Crystal & Symmetry & expt. & Functional & Cell volume per atom [Å³/atom] \\
\hline
Hf1 O6 Sn1 Sr2 & I4/m & - & LDA & 13.0 \\
sulvanite (Cu$_3$VS$_4$) & - & volume = 19.59 Å³/atom (diffraction) & LDA & 18.1 \\
c-BN & - & volume = 5.91 Å³/atom (diffraction) & LDA & 5.8 \\
In1 Nb1 Si2 & R3m & - & PET-MAD-S 1.6 (machine-learned potential) & 19.0 \\
ordered Ba$_{0.25}$Sr$_{0.75}$Cl$_2$ & Pm$\bar{3}$m & - & LDA & 27.4 \\
rock-salt CaTe & Fm-3m & volume = 31.93 Å³/atom (diffraction) & LAK & 33.5 \\
Al2 C1 Te1 & R3m & - & PBE & 19.6 \\
Ag1 Al2 Cu1 & Pmmm & - & PBEsol & 14.6 \\
Al8 Co1 Cu1 Rh2 & Cmmm & - & PBE & 16.4 \\
Hg4 S2 Se1 Te3 Zn2 & Pm & - & PBEsol & 28.1 \\
ordered Si$_{0.5}$Ge$_{0.5}$ & R$\bar{3}$m & - & MACE-MPA-0 (machine-learned potential) & 21.7 \\
scheelite-type HfSiO$_4$ & I4$_1$/a & HfSiO4 (I41/amd): volume = 10.73 Å³/atom (diffraction) & PBE & 9.9 \\
ZnSnO3 & C2/m & - & PBE & 12.8 \\
Pb3 Se1 Te2 & P$\bar{3}$m1 & - & PET-OMat-S (machine-learned potential) & 33.5 \\
D03 Fe$_3$Co & Fm$\bar{3}$m & - & PET-OMat-S (machine-learned potential) & 11.5 \\
6R-CaSi$_2$ & - & CaSi2 (P-3m1): volume = 22.25 Å³/atom (diffraction) & PET-OMat-S (machine-learned potential) & 22.0 \\
GaAl2P3 & P3m1 & - & PBEsol & 20.3 \\
Ge1 Mg1 N2 & P3m1 & - & PET-OMat-S (machine-learned potential) & 12.3 \\
Al2 Ga1 In1 O6 & Cm & - & LDA & 10.7 \\
FeB-type ZrGe & - & - & PBE & 18.9 \\
Ru3 Si2 V1 Zr3 & P$\bar{6}$2m & - & MACE-MPA-0 (machine-learned potential) & 16.4 \\
Ge2 Mg1 O4 Zn1 & Pm & - & PBEsol & 13.9 \\
fcc Ni & - & volume = 10.94 Å³/atom (diffraction) & PBE & 10.9 \\
Ag1 Bi2 Na1 O6 & R3 & - & PW91 & 15.4 \\